Calculated properties

ScMg₂SbO₆ in R3
functional: a hybrid's calculation of manganese's light (HSE06 ΔSCF on r2SCAN+U's structure, scaled to measurement)
emission energy Eem of Mn²⁺: 1.778 eV

(241̄)-oriented ordered Ba₃.₇₅Ca₀.₂₅OF₆ surface in Cm
functional: r²SCAN
surface formation energy: 0.4 J m⁻²

BaZnOS in Cmcm
functional: r²SCAN
shear modulus: 39 GPa
Young modulus: 99 GPa

Al₅Mn₂Ta in I4/mmm
functional: r²SCAN
shear modulus: 96 GPa
Young modulus: 224 GPa

(110)-oriented ReBaN₃ surface in C2/c
functional: r²SCAN
surface formation energy: 0.5 J m⁻²

GeSiSe₃ in P2₁/c
functional: r2SCAN+D4
energy barrier for interlayer sliding: 3.59 meV Å⁻²

In₅PtY in P4/mmm
functional: r²SCAN
shear modulus: 29 GPa
Young modulus: 78 GPa

Mg₂BiO₄ in Fd3̄m
functional: r²SCAN
calculated band gap: 0.0 eV

ordered AgInTe₁.₅S₀.₅ in C2
functional: HSE06
calculated band gap: 1.1 eV

ScLiTe₂ in P3̄m1
functional: r2SCAN+rVV10
shear modulus: 27 GPa
Young modulus: 67 GPa

Na2Zn2S3 in P21/c
functional: HSE06
magnetic moment per atom: 0.0 Bohr magnetons per atom

LuPdGa2 in Cmcm, (112) surface
functional: r²SCAN
vacuum work function: 4.1 eV

MoTl₂F₅ in Pnma
functional: r2SCAN+U
ρ_calc: 7.05 g cm⁻³
E_compound − E_competing phases: -20 meV per atom

Ir₃Fe in Pm3̄m
functional: r2SCAN, from the Fermi surface
⟨ħω_p⟩: 5.08 eV

Zn₆Gd₂Ge₃ in P6̄2m
functional: r²SCAN
enthalpy of formation: -0.4 eV per atom

chalcopyrite CdSnP2 in I-42d
functional: HSE06
calculated Eg (direct): 1.15 eV
measured: band gap 1.14 eV